First-principles data

| Compound | Symmetry | Case | Functional | Remark | Result | measured |
|---|---|---|---|---|---|---|
| In2GaSb2As | Imm2, no. 44 | - | PET-OMAD-S (machine-learned potential) | - | mean atomic volume 30.4 A^3/atom | - |
| ordered NiGe0.25Si0.75 | Pm, no. 6 | +2.25% shear strain between [100] and [001] | PET-OMat-S (machine-learned potential) | - | ΔE vs. the undeformed cell 2.372 meV per atom; shearing stress 2.673 GPa | - |
| TiNb2MoN4 (titanium niobium molybdenum nitride) | P3m1, no. 156 | +1% biaxial strain in the (11-20) plane | r²SCAN | - | density of electronic states g(E) within roughly 0.2 eV on either side of the Fermi level 0.366 states/eV per atom; ΔE vs. the undeformed cell 4.105 meV per atom; avg. in-plane stress (+ = tension) 6.566 GPa | - |
| GeBiSbTe4 | - | 2D form | GGA-PBEsol | - | formation energy -0.11 eV atom⁻¹ | - |
| yttrium oxyorthogermanate (Y2GeO5) | C2/c, no. 15 | +1.6% biaxial strain in the (001) plane | GGA-PBE | - | mean atomic volume 14.8 A^3/atom | unstrained Y2GeO5 (C2/c): volume 14.09 Å³/atom (300 K, diffraction) |
| V2TaMoP4 (vanadium tantalum molybdenum phosphide) | P-6m2, no. 187 | -3% biaxial strain in the (0001) plane, other dimensions held | PET-MAD-S 1.6 (machine-learned potential) | - | ΔE vs. the undeformed cell 32.81 meV per atom; avg. in-plane stress (+ = tension) -13.41 GPa | - |
| BAl3N2P2 | Pm, no. 6 | - | GGA-PBE | doubtful | direction-averaged optical dielectric constant 8.830; zero-frequency electronic refractive index (directional average) 2.971 | - |
| Mg4ZrGeO8 | C2/m, no. 12 | - | GGA-PBE | - | formation energy -2.49 eV atom⁻¹ | - |
| Ta2Nb2VMoN6 | P-6, no. 174 | - | GGA-PBEsol | - | formation energy -1.14 eV atom⁻¹ | - |
| HfNbCN | R3m, no. 160 | +4.5% biaxial strain in the (0001) plane | r²SCAN | - | density of electronic states g(E) within roughly 0.2 eV on either side of the Fermi level 0.345 states/eV per atom; mean Fermi speed 6.670 10⁵ m/s | - |
| Li2BiSbO6 | R3, no. 146 | - | PET-MAD-S 1.6+D3(BJ) (machine-learned potential) | - | bulk modulus 130 GPa | - |
| Sn2Ge7Pb3 | P3m1, no. 156 | - | r2SCAN+rVV10 | doubtful: it includes the strain energy of another functional's geometry | formation energy 0.23 eV atom⁻¹ | - |
| ordered Sn0.5Ge0.5O | Cm, no. 8 | - | rev-vdW-DF2 | - | length of lattice vector a 4.879 Å; unit cell dimension b 4.704 Å; c-axis length 11.59 Å; mass density 5.579 g/cm3; average nearest-neighbor distance 1.988 Å; angle between the a and c axes of the conventional cell 91.08 deg | - |
| strontium orthoplumbate (Sr2PbO4) | Pbam, no. 55 | - | GGA-PBE | - | mean atomic volume 16.2 A^3/atom | volume 15.47 Å³/atom (diffraction) |
| gold(I) bromide (AuBr) | - | 2D form | DFT-LDA | - | ionization potential 5.25 eV | - |
| hexagonal La2O3 | P-3m1 | +1.5% biaxial strain in the (0001) plane | GGA-PBE | - | CBM effective mass 1.39 m_e | - |